Simulation summary

At the DFT (r2SCAN) level, rhombohedral ordered VGe0.75Sn0.25 (space group R3m, No. 160) shows a density of 6.192 g/cm³, a mean distance to the nearest neighbour of 2.498 Å, a lattice constant a of 4.281 Å, a lattice constant c of 27.39 Å and a mean distance from the V site to its 4 nearest neighbours of 2.511 Å.
According to hybrid DFT (HSE06), MnTe (space group F-43m) (remark: not the ground state) has a density of 4.584 g/cm³, a mean distance to the nearest neighbour of 2.780 Å, a lattice constant a of 6.419 Å and a mean distance from the Mn site to its 4 nearest neighbours of 2.780 Å. In experiments on it, a = 6.338 Å (α, zinc blende, 298 K). In experiments on MnTe (hexagonal, P63/mmc), the density is 6.2 g/cm³.
According to DFT (r2SCAN), monoclinic TaLaMg2O6 (space group P21/c, No. 14) has a density of 6.241 g/cm³, a mean distance to the nearest neighbour of 2.025 Å, a lattice constant a of 5.454 Å, a lattice constant b of 5.646 Å, a lattice constant c of 9.699 Å and a β of the conventional cell of 124.2 °.
According to r2SCAN+D3(BJ), orthorhombic InGaS3 (space group Cmc21, No. 36) has a density of 4.185 g/cm³, a mean distance to the nearest neighbour of 2.326 Å, a lattice constant a of 3.762 Å, a lattice constant b of 19.23 Å, a lattice constant c of 6.157 Å and a mean distance from Ga to its 6 nearest neighbours of 2.684 Å. Measurements on InGaS3 (Cmc21) find a = 3.811, b = 19.06, c = 6.194 Å (on the paper's own axes).